Computed values

MgZn3O4 (P3m1) was studied in DFT-PBEsol, where its volume per atom equals 11.9 Å³ per atom.

Within DFT-PBE, Bi2InGaO6 (P-6m2) is found to have a volume per atom of 15.1 Å³ per atom.

Sc2O3 (P-3m1) (+2.4% [11-20] uniaxial strain) was studied in PET-MAD-S 1.6 (machine-learned potential), where its volume per atom equals 11.1 Å³ per atom. In experiments on unstrained Sc2O3 (Ia-3), the volume is 11.80 Å³/atom (diffraction).

Within MACE-MPA-0 (machine-learned potential), Nb4C3 (R3m) is found to have a volume per atom of 12.6 Å³ per atom.

Ca3H2I4 (I4/mmm) (at 3 GPa) was studied in DFT-PBE, where its volume per atom equals 34.0 Å³ per atom.

Within LAK, InGa2B2P5 (I-4m2) is found to have a volume per atom of 18.0 Å³ per atom.

TaMoCo6 (P4/mmm) was studied in MACE-MPA-0 (machine-learned potential), where its volume per atom equals 11.9 Å³ per atom.

Within DFT-PBEsol, alpha-MnS (Fm-3m) (remark: not the ground state) is found to have a volume per atom of 15.3 Å³ per atom. In experiments on it, the volume is 17.82 Å³/atom (diffraction).

TiC (P6_3/mmc) was studied in MACE-MPA-0 (machine-learned potential), where its volume per atom equals 12.1 Å³ per atom. As measured, TiC (Fm-3m) has a volume of 10.13 Å³/atom (diffraction).

Al2AsN (Cm) (+0.5% biaxial strain in the (010) plane) was studied in DFT-PBEsol, where its volume per atom equals 15.7 Å³ per atom.

Within SevenNet-l3i5 (machine-learned potential), HfZr3Ti2N6 (P-3m1) is found to have a volume per atom of 11.3 Å³ per atom.

Within DFT-PBEsol, rock-salt ScAs (Fm-3m) is found to have a volume per atom of 19.8 Å³ per atom. In experiments on ScAs (Fm-3m), the volume is 20.39 Å³/atom (diffraction).

rock-salt NaCl (Fm-3m) was studied in r2SCAN+rVV10, where its volume per atom equals 21.2 Å³ per atom. In experiments on it, the volume is 22.42 Å³/atom (295 K, diffraction).

Within DFT-r2SCAN, HfSnO4 (Pmn2_1) (at 20 GPa) is found to have a volume per atom of 11.3 Å³ per atom.

LaFeAl2O6 (I-42m) was studied in DFT-PBEsol (remark: not the ground state), where its volume per atom equals 10.0 Å³ per atom.

Within MACE-MPA-0 (machine-learned potential), Pt5CoSi2Ge (Pm) (-1% biaxial strain in the (001) plane) is found to have a volume per atom of 14.4 Å³ per atom.